DFT results

At the HSE06@PBE level, a 2D sheet of In<sub>4</sub>Te<sub>2</sub>SeS [Cm, no. 8] (2 ML) (remark: doubtful) shows a CBM depth below vacuum of 4.09 eV. According to GGA-PBE, Pt<sub>2</sub>GeSi [P2<sub>1</sub>/m, no. 11] has an average volume per atom of 16.2 Å³ per atom. According to r²SCAN, a (1 1 0)-oriented surface of tantalum arsenide (TaAs) [I4<sub>1</sub>md, no. 109] (7.3 Å thick) has a vacuum work function of 4.21 eV. According to PBE+D3, ZnMgO<sub>2</sub> (1 1 0) [P4/mmm, no. 123] (4.2 Å thick) has an ionization energy of 4.61 eV. At the PET-OMat-S (machine-learned potential) level, neutral H at an interstitial site in carbon (C) [C2/m, no. 12] (36-atom cell, μ<sub>i</sub> = μ<sub>i</sub>(pure element)) (remark: doubtful: it includes the strain energy of another functional's geometry) shows an E<sub>f</sub> of 3.22 eV. According to LDA (VWN), Ga<sub>2</sub>TeSe [R3m, no. 160] (at a (0001) biaxial strain of -1%, indices referred to the ordered structure's axes) has a computed width of the largest electronic gap close to E<sub>F</sub> of 0.281 eV and a computed energy separation between the highest filled and lowest empty states of 0.281 eV. As measured, GaTe0.5Se0.5 (alloy, monoclinic, C2/m) has a band gap of 1.8 eV (nanostructure, photoluminescence). According to GGA-PBE, rocksalt lead telluride [Fm-3m, no. 225] has a unit cell dimension a of 6.562 Å. In experiments on it, a = 6.461 Å (rock-salt, single crystal, stoichiometric). According to r²SCAN, a (110)-oriented slab of indium arsenide (InAs) (approximately 11 Å thick, with Sb on the outermost As sites) has a CBM depth below vacuum of 3.95 eV. According to r²SCAN, La2Zn6Ge3 [P-62m] has a computed band gap of 0.00 eV. According to r²SCAN, a 2D sheet of NiO<sub>8</sub>ICl [R3, no. 146] (2 ML) (remark: doubtful) has a CBM depth below vacuum of 6.82 eV. At the GGA-PBE level, antifluorite dirhodium phosphide (1 1 1) (9.5 Å thick) shows a vacuum work function of 4.52 eV. At the GGA-PBEsol level, the (11-20) surface of CaIn2P2 [P63/mmc] (4.0 Å film) shows a CBM depth below vacuum of 3.49 eV. At the PET-OMat-S (machine-learned potential) level, NiZrSi<sub>2</sub> [Pmn2<sub>1</sub>, no. 31] shows an E<sub>form</sub> of -0.63 eV per atom. According to rSCAN, Al<sub>3</sub>Sc<sub>5</sub>N<sub>8</sub> [P-6m2, no. 187] has a computed width of the largest electronic gap close to E<sub>F</sub> of 1.704 eV and a computed energy separation between the highest filled and lowest empty states of 1.704 eV. At the GGA-PBEsol level, an In atom occupying a Zn lattice site in Ni<sub>2</sub>ZnO<sub>4</sub> [I4<sub>1</sub>/a, no. 88] (1 in every 4 substituted) shows a ΔE<sub>sub</sub> of 0.17 eV. At the GGA-PBEsol level, iron chromium sulfide (FeCr<sub>2</sub>S<sub>4</sub>) [Fd-3m, no. 227] shows an electronic density of states near the Fermi level (within about 0.4 eV) of 0.520 states/eV per atom, a spin polarization near E<sub>F</sub> of 77.60 % and a highest spin magnetic moment among all atomic sites of 2.663 μB. In experiments on it, the ordered moment is 4.2 μB (for Fe, at 4.2 K, by neutron diffraction, on a powder). According to GGA-PBEsol, a Sn atom occupying an In lattice site in GaInS<sub>3</sub> [R32, no. 155] (1 in every 6 substituted) has a unit cell dimension a of 6.376 Å, a unit-cell parameter c of 17.17 Å, an average bond length at the dopant site (6 nearest neighbors) of 2.629 Å and a relative variation of the volume per atom of 0.891 %. At the GGA-PBE level, alpha′-FeCo (1 1 0) (10.0 Å thick) shows a vacuum work function of 4.87 eV. According to SevenNet-0 (machine-learned potential), Mo<sub>2</sub>W<sub>2</sub>Ta [I4/mmm, no. 139] (remark: without LO-TO splitting) has a maximum zone-center phonon frequency (no LO-TO splitting) of 185 cm-1. At the GGA-PBE level, HfZrSiO6 [P1] (remark: doubtful: it includes the strain energy of another functional's geometry) shows an E<sub>form</sub> of -3.05 eV per atom. At the GGA-PBE level, Ni6GeAl [P4/mmm] shows an average volume per atom of 11.4 Å³ per atom. According to HSE, Al<sub>5</sub>P<sub>2</sub>As<sub>2</sub>Sb (0 1 0) [Imm2, no. 44] (8.1 Å thick) has a CBM depth below vacuum of 4.01 eV. According to HSE06@PBE, a (1 1 0)-oriented surface of orthorhombic tridymite (silica) [C222<sub>1</sub>, no. 20] (4.4 Å thick) has an ionization energy of 9.75 eV. In experiments on SiO2 (amorphous), the ionisation energy is 9.4 eV. At the r²SCAN level, PbFCl (11-20) [P6<sub>3</sub>/mmc, no. 194] (8.5 Å thick) shows a CBM depth below vacuum of 2.61 eV. According to GGA-PBEsol, Al<sub>3</sub>NiCoRh [Immm, no. 71] has an electronic density of states near the Fermi level (within about 0.4 eV) of 0.520 states/eV per atom, a spin polarization near E<sub>F</sub> of 3.09 % and a highest spin magnetic moment among all atomic sites of 0.402 μB. According to revTPSS, V<sub>4</sub>MoSi<sub>3</sub> [I4/mcm, no. 140] has a computed band gap of 0.00 eV. According to HSE03, InScN<sub>2</sub> [R-3m, no. 166] has a computed band gap of 2.89 eV. At the MACE-MPA-0 (machine-learned potential) level, an O atom occupying a N lattice site (next to 2 Al) in Al<sub>2</sub>In<sub>2</sub>N<sub>3</sub>P [Cm, no. 8] (1 in every 12 substituted) shows a ΔE<sub>sub</sub> of -2.45 eV. At the GGA-PBE level, the (11-20) surface of GaAlSb2 [R3m] (6.6 Å film) shows an ionization energy of 4.76 eV. At the r²SCAN level, SnRuSr<sub>2</sub>O<sub>6</sub> [I4/m, no. 87] (remark: not the ground state) shows a highest spin magnetic moment among all atomic sites of 1.161 μB. According to rVV10, α-tin monoxide [P4/nmm, no. 129] (remark: doubtful: it includes the strain energy of another functional's geometry) has an E<sub>form</sub> of -1.45 eV per atom. As measured, it has a formation enthalpy of -285.8 kJ/mol, or -1.481 eV/atom (298 K, Barin thermochemical tables). At the GGA-PBE level, the (110) surface of HfSiO4 [F-43m] (8.7 Å film) shows a CBM depth below vacuum of 5.04 eV.